[r2SCAN] K2LiOCl in P4/mmm: directionally averaged lattice thermal conductivity κ_L at 300 K = 4.745 W m-1 K-1, basal-plane (⊥ c) lattice thermal conductivity at T = 300 K = 2.213 W m-1 K-1, c-axis lattice thermal conductivity at 300 K = 9.809 W m-1 K-1, average lattice thermal conductivity of the isotopically pure crystal at 300 K = 4.840 W m-1 K-1
[PET-OMAD-S (machine-learned potential)] tetragonal HfO2: directionally averaged lattice thermal conductivity κ_L at 300 K = 3.949 W m-1 K-1, basal-plane (⊥ c) lattice thermal conductivity at T = 300 K = 4.301 W m-1 K-1, c-axis lattice thermal conductivity at 300 K = 3.245 W m-1 K-1, average lattice thermal conductivity of the isotopically pure crystal at 300 K = 3.952 W m-1 K-1 [experiment: HfO2 (monoclinic, P21/c): thermal conductivity = 1.67 W/(m K) (311 K), thermal conductivity = 1.14 W/(m K); HfO2 (phase not stated): thermal conductivity = 1.7 W/(m K) (typical insulator ceramic)]
[PET-MAD-S 1.6 (machine-learned potential)] orthorhombic AlGaIn2As4 in #25: directionally averaged lattice thermal conductivity κ_L at 300 K = 16.71 W m-1 K-1, average lattice thermal conductivity of the isotopically pure crystal at 300 K = 16.79 W m-1 K-1
[PET-MAD-S 1.6 (machine-learned potential)] rhombohedral InBiO3 in #161: directionally averaged lattice thermal conductivity κ_L at 300 K = 4.335 W m-1 K-1, basal-plane (⊥ c) lattice thermal conductivity at T = 300 K = 4.351 W m-1 K-1, c-axis lattice thermal conductivity at 300 K = 4.303 W m-1 K-1, average lattice thermal conductivity of the isotopically pure crystal at 300 K = 4.336 W m-1 K-1
[PET-MAD-S 1.6 (machine-learned potential)] cubic RhNaO2 in #227: directionally averaged lattice thermal conductivity κ_L at 300 K = 25.63 W m-1 K-1, average lattice thermal conductivity of the isotopically pure crystal at 300 K = 25.64 W m-1 K-1
[PET-OMAD-S+D3(BJ) (machine-learned potential)] rhombohedral LaLiNCl in #160: directionally averaged lattice thermal conductivity κ_L at 300 K = 2.286 W m-1 K-1, basal-plane (⊥ c) lattice thermal conductivity at T = 300 K = 3.012 W m-1 K-1, c-axis lattice thermal conductivity at 300 K = 0.836 W m-1 K-1, average lattice thermal conductivity of the isotopically pure crystal at 300 K = 2.298 W m-1 K-1
[r2SCAN] rhombohedral Mg2SeTe in #166, external pressure of 2 GPa (remark: doubtful): directionally averaged lattice thermal conductivity κ_L at 300 K = 3.472 W m-1 K-1, basal-plane (⊥ c) lattice thermal conductivity at T = 300 K = 3.295 W m-1 K-1, c-axis lattice thermal conductivity at 300 K = 3.828 W m-1 K-1, average lattice thermal conductivity of the isotopically pure crystal at 300 K = 3.534 W m-1 K-1
[r2SCAN] NaLiZnO2 in P3m1: directionally averaged lattice thermal conductivity κ_L at 300 K = 5.774 W m-1 K-1, basal-plane (⊥ c) lattice thermal conductivity at T = 300 K = 6.589 W m-1 K-1, c-axis lattice thermal conductivity at 300 K = 4.146 W m-1 K-1, average lattice thermal conductivity of the isotopically pure crystal at 300 K = 5.860 W m-1 K-1
[PBEsol] cubic B4SbAs3 in #215: directionally averaged lattice thermal conductivity κ_L at 300 K = 313.7 W m-1 K-1, average lattice thermal conductivity of the isotopically pure crystal at 300 K = 366.5 W m-1 K-1
[PET-OMAD-S (machine-learned potential)] rock salt ZnO: directionally averaged lattice thermal conductivity κ_L at 300 K = 7.042 W m-1 K-1, average lattice thermal conductivity of the isotopically pure crystal at 300 K = 7.122 W m-1 K-1 [experiment: ZnO (P63mc): thermal conductivity = 54 W/(m K) (300 K, handbook value)]
[PET-OMAD-S (machine-learned potential)] trigonal AlGaAsSb in #156, external pressure of 4 GPa: directionally averaged lattice thermal conductivity κ_L at 300 K = 18.34 W m-1 K-1, basal-plane (⊥ c) lattice thermal conductivity at T = 300 K = 19.58 W m-1 K-1, c-axis lattice thermal conductivity at 300 K = 15.85 W m-1 K-1, average lattice thermal conductivity of the isotopically pure crystal at 300 K = 18.59 W m-1 K-1
[PET-OMAD-S (machine-learned potential)] chalcopyrite CuGaSe2 in I-42d, at 4 GPa: directionally averaged lattice thermal conductivity κ_L at 300 K = 7.470 W m-1 K-1, basal-plane (⊥ c) lattice thermal conductivity at T = 300 K = 7.524 W m-1 K-1, c-axis lattice thermal conductivity at 300 K = 7.361 W m-1 K-1, average lattice thermal conductivity of the isotopically pure crystal at 300 K = 7.579 W m-1 K-1
[PET-MAD-S 1.6 (machine-learned potential)] iron pyrite (FeS2), external pressure of 15 GPa: directionally averaged lattice thermal conductivity κ_L at 300 K = 63.86 W m-1 K-1, average lattice thermal conductivity of the isotopically pure crystal at 300 K = 68.22 W m-1 K-1 [experiment: FeS2 (pyrite, Pa-3) at ambient pressure: thermal conductivity = 37.9 W/(m K) (273 K)]
[PET-OMat-S (machine-learned potential)] tetragonal Al2GaN3 in #119, external pressure of 1.5 GPa: directionally averaged lattice thermal conductivity κ_L at 300 K = 111.1 W m-1 K-1, basal-plane (⊥ c) lattice thermal conductivity at T = 300 K = 130.8 W m-1 K-1, average lattice thermal conductivity of the isotopically pure crystal at 300 K = 116.5 W m-1 K-1
[PET-OMAD-S+D3(BJ) (machine-learned potential)] tetragonal AlGa2NP2 in #119, +1.5% strain applied along the [001] axis: directionally averaged lattice thermal conductivity κ_L at 300 K = 27.00 W m-1 K-1, basal-plane (⊥ c) lattice thermal conductivity at T = 300 K = 29.85 W m-1 K-1, average lattice thermal conductivity of the isotopically pure crystal at 300 K = 27.54 W m-1 K-1
[PBEsol] cubic HgMg3Te4 in #215, external pressure of 4 GPa: directionally averaged lattice thermal conductivity κ_L at 300 K = 0.534 W m-1 K-1, average lattice thermal conductivity of the isotopically pure crystal at 300 K = 0.534 W m-1 K-1
[PET-OMAD-S (machine-learned potential)] rhombohedral AlMgScO4 in #160: directionally averaged lattice thermal conductivity κ_L at 300 K = 15.41 W m-1 K-1, basal-plane (⊥ c) lattice thermal conductivity at T = 300 K = 17.90 W m-1 K-1, c-axis lattice thermal conductivity at 300 K = 10.44 W m-1 K-1, average lattice thermal conductivity of the isotopically pure crystal at 300 K = 15.50 W m-1 K-1 [experiment: AlMgScO4 (R-3m): thermal conductivity = 4.2 W/(m K) (295 K, laser flash); AlMgScO4 (R-3m): thermal conductivity = 6.2 W/(m K) (295 K, dc heated bar)]
[r2SCAN] hexagonal Al2AuCuO4 in #187, SL with (m, n) = (1, 1): directionally averaged lattice thermal conductivity κ_L at 300 K = 35.97 W m-1 K-1, basal-plane (⊥ c) lattice thermal conductivity at T = 300 K = 40.89 W m-1 K-1, c-axis lattice thermal conductivity at 300 K = 26.12 W m-1 K-1, average lattice thermal conductivity of the isotopically pure crystal at 300 K = 36.19 W m-1 K-1
[PET-MAD-S 1.6 (machine-learned potential)] tetragonal ZnBe3O4 in #121: directionally averaged lattice thermal conductivity κ_L at 300 K = 37.39 W m-1 K-1, basal-plane (⊥ c) lattice thermal conductivity at T = 300 K = 39.77 W m-1 K-1, c-axis lattice thermal conductivity at 300 K = 32.63 W m-1 K-1, average lattice thermal conductivity of the isotopically pure crystal at 300 K = 39.34 W m-1 K-1
[PET-MAD-S 1.6 (machine-learned potential)] half-Heusler YNiBi in F-43m, at 4 GPa: directionally averaged lattice thermal conductivity κ_L at 300 K = 8.823 W m-1 K-1, average lattice thermal conductivity of the isotopically pure crystal at 300 K = 8.913 W m-1 K-1
[PET-MAD-S 1.6 (machine-learned potential)] half-Heusler PtScSb, -2% equibiaxial strain in (110): directionally averaged lattice thermal conductivity κ_L at 300 K = 14.54 W m-1 K-1, average lattice thermal conductivity of the isotopically pure crystal at 300 K = 14.63 W m-1 K-1
[PET-OMAD-S (machine-learned potential)] rhombohedral Pb2STe in #166: directionally averaged lattice thermal conductivity κ_L at 300 K = 1.347 W m-1 K-1, basal-plane (⊥ c) lattice thermal conductivity at T = 300 K = 1.205 W m-1 K-1, c-axis lattice thermal conductivity at 300 K = 1.630 W m-1 K-1, average lattice thermal conductivity of the isotopically pure crystal at 300 K = 1.349 W m-1 K-1
[PET-OMat-S (machine-learned potential)] trigonal AlGa2PAs2 in #156, -0.75% equibiaxial strain in (0001): directionally averaged lattice thermal conductivity κ_L at 300 K = 28.84 W m-1 K-1, basal-plane (⊥ c) lattice thermal conductivity at T = 300 K = 31.86 W m-1 K-1, c-axis lattice thermal conductivity at 300 K = 22.79 W m-1 K-1, average lattice thermal conductivity of the isotopically pure crystal at 300 K = 29.26 W m-1 K-1
[PET-OMAD-S+D3(BJ) (machine-learned potential)] hexagonal InS in #187: directionally averaged lattice thermal conductivity κ_L at 300 K = 8.619 W m-1 K-1, basal-plane (⊥ c) lattice thermal conductivity at T = 300 K = 12.02 W m-1 K-1, c-axis lattice thermal conductivity at 300 K = 1.812 W m-1 K-1, average lattice thermal conductivity of the isotopically pure crystal at 300 K = 8.689 W m-1 K-1